Calculated properties

Co2MgRhSc4 in R-3m; PET-OMat-S (machine-learned potential); lowest optical phonon at the zone centre (negative if imaginary): 112.8 cm⁻¹
Sr2Ca2P2Se in I4/mmm, at 1 GPa; EV93; theoretical band gap: 1.0 eV
CaFeSb2 in P4/nmm, at 1 GPa; GGA-PBEsol; change in volume: -1.855 %
CoCu4Nb in F-43m, -1.5% biaxial strain in the (001) plane; r²SCAN; volume: 12 Å³/atom
As4BeGe2Hg in I-42m; WC; energy of formation: 0.0 eV/atom
Na2S4SiZn in Pc; r²SCAN; hole mass (harmonic mean over directions): 1.517 m_e
Hf5Os4Co in P4/mmm; GGA-PBEsol; density of states within about 0.2 eV of the Fermi level: 0.386 states/eV per atom
KNdO2 in R-3m; PBEsol+SOC; density of states within about 0.2 eV of the Fermi level: 1.151 states/eV per atom; largest spin moment on one atom: 2.802 μB; largest orbital moment on one atom, in size: 1.627 μB
Cs2IN3 in P4/mbm; HSEsol (remark: doubtful); hole mass (harmonic mean over directions): 1.248 m_e
Al6Cu5 in Immm; LDA; density of states within about 0.4 eV of the Fermi level: 0.272 states/eV per atom
MnPt7 in I4/mmm; GGA-PBEsol; volume: 15 Å³/atom
CsRbCd2SbAs in P4mm; r²SCAN; energy relative to the Imm2 order: 5.268 meV/atom
Cu2NiSn in P4/nmm; r²SCAN; energy of formation: 0.0 eV/atom; vs expt.: Cu2NiSn (alloy, Fm-3m): formation enthalpy = -56.39 kJ/mol, or -0.1461 eV/atom (298 K, tin solution drop calorimetry)
AsB2Sb in R3m; r²SCAN; energy of formation: 0.2 eV/atom
IrO6Ru2 in P-3m1, +1.6% biaxial strain in the (0001) plane; M11-L; theoretical band gap: 0.0 eV
Ge3InIr4Y2 in P-4m2; HSEsol; volume: 18 Å³/atom
K2MnS2 in Ibam, +0.75% uniaxial strain along [100]; MACE-MPA-0+D3(BJ) (machine-learned potential); energy relative to the unstrained cell: 0.090 meV/atom; uniaxial stress, positive in tension: 0.145 GPa
O2Sc3Sn in P63/mmc; HSE06; volume: 15 Å³/atom
Sc2Ni2S7 in Fd-3m; GGA-PBEsol; density of states within about 0.4 eV of the Fermi level: 0.365 states/eV per atom
AuCs3Ge4 in Pmmn, -0.5% uniaxial strain along [010]; BLYP; theoretical band gap: 1.0 eV
CuIr10Pd in P-6m2; TM; density of states within about 0.4 eV of the Fermi level: 1.176 states/eV per atom
Pb3Se2Sn2Te3 in C2/m; GGA-PBEsol; volume: 30 Å³/atom
Ca2S5TeZn4 in P3; evGW0@r2SCAN; theoretical smallest direct gap: 3.554 eV
FeTa6V in Pmmm; r²SCAN; volume: 17 Å³/atom
CuFO2 in C2221, -2% biaxial strain in the (001) plane; r2SCAN+D3(BJ); volume: 10 Å³/atom
GeF4 in C2/c; r2SCAN+D3(BJ); volume: 14 Å³/atom; vs expt.: GeF4 (I-43m): volume = 16.50 Å³/atom (diffraction)
CdPb3SSe3 in Imm2; HSE06; theoretical band gap: 1.3 eV
C2In2NbZr3 in P3m1; SevenNet-l3i5 (machine-learned potential); lowest optical phonon at the zone centre (negative if imaginary): 49.50 cm⁻¹
Fe2In3 in P-3m1, +1% biaxial strain in the (0001) plane; GGA-PBEsol; strain normal to the (0001) plane: -0.357 %
CoMo2 in I4/mcm; HSE12+SOC; volume: 14 Å³/atom
NaCl-type strontium oxide, +2% biaxial strain in the (110) plane; r²SCAN; volume: 18 Å³/atom; vs expt.: unstrained SrO (Fm-3m): volume = 17.18 Å³/atom (diffraction)
CaI6RbSb in P312; r²SCAN; shear modulus (Hill average): 3.79 GPa; Young's modulus (Hill average): 10.03 GPa; elastic constant C11: 20.55 GPa; elastic constant C12: 11.05 GPa; elastic constant C13: 7.17 GPa